First-principles data

| crystal | space group | system | measured | theory | remark | result |
|---|---|---|---|---|---|---|
| Na<sub>2</sub>AgAuTe<sub>2</sub> | P-6m2 | - | - | r²SCAN | - | K<sub>0</sub> 33 GPa |
| SbNO<sub>2</sub>F<sub>6</sub> | Cmmm | P = 2 GPa | - | HSE06+D3 | - | calculated energy gap 6.02 eV |
| NaAlS<sub>2</sub> | R-3m | constrained to the AgAlS<sub>2</sub> lattice | - | HSE06 | - | ⟨d<sub>NN</sub>⟩ 2.393 Å; mean Na-site bond distance (CN = 2) 2.408 Å |
| RhNi7 | Fm-3m | -1.6% biaxial strain in the (001) plane | - | PBEsol | - | net magnetization 0.65 Bohr magnetons per atom |
| CoIrNi<sub>2</sub>Si<sub>4</sub> | Pmm2 | - | - | PET-OMat-S (machine-learned potential) | - | frequency of the lowest Γ-point optical mode (negative values denote imaginary frequencies) 80.69 cm-1 |
| Al | R-3m | P = 5 GPa | - | AM05 | - | average DOS within approximately ±0.2 eV of the Fermi level 0.387 states/eV per atom; average band velocity magnitude at E<sub>F</sub> 12.92 10⁵ m/s |
| Cd<sub>3</sub>ZnS<sub>2</sub>Te<sub>2</sub> | R3m | - | - | r²SCAN | - | Debye temperature Θ<sub>D</sub> from the average sound velocity 200.2 K |
| Fe<sub>2</sub>NiZnC | P4/mmm | ++− spin pattern | - | AM05 | - | average DOS within approximately ±0.4 eV of the Fermi level 0.840 states/eV per atom; spin polarization near the Fermi level -15.99 %; maximum local spin moment 1.452 Bohr magnetons; relative energy ΔE (FM start = 0) 11.51 meV per Fe atom |
| O | P4<sub>1</sub>2<sub>1</sub>2 | P = 2 GPa | - | LDA | - | maximum local spin moment 0.551 Bohr magnetons |
| SiO<sub>2</sub> | P6<sub>3</sub>22 | -0.8% strain applied along the [0001] axis | - | r²SCAN | - | hole effective mass (harmonic mean over directions) 1.660 m0; total energy per atom referenced to zero strain 0.750 meV per atom; uniaxial stress (tension positive) -1.838 GPa |
| MgMnCu<sub>4</sub>Zn<sub>2</sub> | P4/mmm | +3% equibiaxial strain in (100) | - | PET-OMat-S (machine-learned potential) | - | total energy per atom referenced to zero strain 13.10 meV per atom; ⟨σ<sub>∥</sub>⟩ (tension positive) 4.829 GPa |
| Cu<sub>2</sub>SnTe<sub>3</sub> | Cc | - | - | PBEsol | - | average volume per atom 28.0 Å³ per atom |
| Hf<sub>5</sub>Cd<sub>4</sub>Al | P4/mmm | - | - | HISS | - | average volume per atom 20.6 Å³ per atom |
| TaB<sub>12</sub> | Fm-3m | - | - | BEEF-vdW | - | K<sub>0</sub> 244 GPa |
| Pt2Ni | Immm | spins alternating (110) planes | - | r²SCAN | - | net magnetization 0.00 Bohr magnetons per atom |
| Heusler FeCo<sub>2</sub>Ge | Fm-3m | +2% equibiaxial strain in (001) | unstrained FeCo2Ge (Fm-3m): saturation moment per atom 1.525 μB (polycrystal, magnetometry) | PBEsol | - | net magnetization 1.33 Bohr magnetons per atom |
| C<sub>10</sub>Cl<sub>8</sub> | P2<sub>1</sub>/c | - | - | SOGGA | doubtful: it includes the strain energy of another functional's geometry | ΔE<sub>f</sub> 0.00 eV atom⁻¹ |
| MnAu<sub>5</sub> | Pmmn | - | - | BEEF-vdW | doubtful: it includes the strain energy of another functional's geometry | ΔE<sub>f</sub> 0.01 eV atom⁻¹ |
| Co2MnGa | Pm-3m | - | Co2MnGa (cubic Heusler, Fm-3m): saturation moment per atom 1 μB | r²SCAN | - | net magnetization 1.27 Bohr magnetons per atom |
| TaNbSn<sub>2</sub>Se<sub>6</sub>Te<sub>2</sub> | P3m1 | - | - | r2SCAN+rVV10 | - | ρ<sub>calc</sub> 6.746 g cm⁻³; ⟨d<sub>NN</sub>⟩ 2.687 Å; unit cell dimension a 3.718 Å; c lattice constant 51.01 Å; mean Sn-site bond distance (CN = 6) 2.687 Å |
| Pt<sub>6</sub>AgAu | P4/mmm | +3% equibiaxial strain in (001) | - | r²SCAN | - | average DOS within approximately ±0.2 eV of the Fermi level 0.888 states/eV per atom; ⟨σ<sub>∥</sub>⟩ (tension positive) 4.791 GPa |
| Ta<sub>4</sub>Cr<sub>3</sub>C<sub>7</sub> | R3 | moments aligned in the same direction | - | r²SCAN | - | average DOS within approximately ±0.4 eV of the Fermi level 0.258 states/eV per atom; spin polarization near the Fermi level 8.56 %; maximum local spin moment 2.599 Bohr magnetons |
| Sr<sub>2</sub>AlTaO<sub>6</sub> | P4/mmm | P4/mmm site ordering, fraction of unlike pairs = 67% | - | r²SCAN | - | strong optical absorption onset E<sub>onset</sub> at 10 μm⁻¹ 4.127 eV; reflectivity R(λ = 589 nm) 13.14 %; refractive index at 589 nm 2.137; extinction coefficient at 589 nm 0.000; refractive index at 193 nm 1.751; extinction coefficient at 193 nm 0.826 |
| TeS<sub>2</sub> | P6<sub>3</sub>/mmc | - | - | r2SCAN50 | - | calculated energy gap 2.57 eV |